LaMnSbO6 in P312, -3% biaxial strain in the (10-10) plane, other dimensions held by HSE06 hybrid DFT → maximum local spin moment 2.699 μ_B, strain energy 26.71 meV atom⁻¹, half-trace of the in-plane stress tensor (compression negative) -11.55 GPa
Mn2RuC6As6 in P-31m by DFT-LDA → maximum local spin moment 3.963 μ_B
HgMn3STe3 in Amm2 by HSEsol (remark: not the ground state) → maximum local spin moment 4.515 μ_B
gamma-dinickel orthosilicate by Hartree-Fock → maximum local spin moment 1.903 μ_B [expt.: Ni2SiO4 (Pnma): ordered moment 2.03 μB (for Ni, 2 K, neutron powder diffraction)]
Hg2MnZnS2Se2 in P1, +1.5% biaxial strain in the (001) plane by r²SCAN+rVV10 → maximum local spin moment 4.378 μ_B
Cd2MnI5Cl in Cm by r²SCAN+rVV10 → maximum local spin moment 4.523 μ_B
Mg2VO3 in C2/m by vdW-DF-cx+U → maximum local spin moment 2.589 μ_B
gadolinium oxide chloride in P4/nmm by DFT (PBEsol) → maximum local spin moment 6.773 μ_B
SrRhF6 in R-3 by r2SCAN meta-GGA → maximum local spin moment 0.648 μ_B
gadolinium scandium oxide in Pnma, +1% uniaxial strain along [100] by TASK → maximum local spin moment 6.751 μ_B
EuOH in R-3m, -3% biaxial strain in the (0001) plane by r²SCANh → maximum local spin moment 6.007 μ_B, strain energy 20.21 meV atom⁻¹, half-trace of the in-plane stress tensor (compression negative) -8.383 GPa
copper(I) chromite in Cmcm, -3% uniaxial strain along [100] by DFT-LDA → maximum local spin moment 2.812 μ_B [expt.: CuCrO2 (R-3m): ordered moment 2.8 μB (for Cr, give or take 0.2, the largest moment of an elliptical helix, at 5 K, by neutron diffraction, on a single crystal)]
strontium iron niobate in Fm-3m by r2SCAN meta-GGA (remark: not the ground state) → maximum local spin moment 4.064 μ_B
KVCl3 in P6_3/mmc by DFT (PBEsol) (remark: not the ground state) → maximum local spin moment 2.003 μ_B
In2MnZnF6 in Fm-3m by PBEsol+U → maximum local spin moment 4.655 μ_B
CrGaV2O8 in C2/m by HLE17 → maximum local spin moment 2.989 μ_B
NiO in Cmcm by PBEsol+SOC → maximum local spin moment 1.217 μ_B, highest atom-resolved orbital moment m_L in absolute value 0.107 μ_B [expt.: NiO (Fm-3m): ordered moment 1.8 μB (for Ni, neutron diffraction)]
GdAlTe2 in P1 by TPSSh → maximum local spin moment 6.781 μ_B
NdHI2 in P6_3/mmc, on the lattice of LaHI2 by SCAN+rVV10 → maximum local spin moment 2.715 μ_B
SmYO2Br2 in Imma, +1% biaxial strain in the (001) plane, other dimensions held by rVV10 → maximum local spin moment 4.957 μ_B
manganese metagermanate in Pmma by HLE17 (remark: not the ground state) → maximum local spin moment 4.613 μ_B [expt.: MnGeO3 (orthorhombic, Pbca): ordered moment 4.37 μB (for Mn, 1.1 K, Mn I site)]
RuCd2 in P4/mmm by rSCAN → maximum local spin moment 0.573 μ_B
Cs2MoCl5 in P4/mmm by SCAN (remark: not the ground state) → maximum local spin moment 2.546 μ_B
Mn4Pd3Cu in P4/mmm by HISS (remark: not the ground state) → maximum local spin moment 4.553 μ_B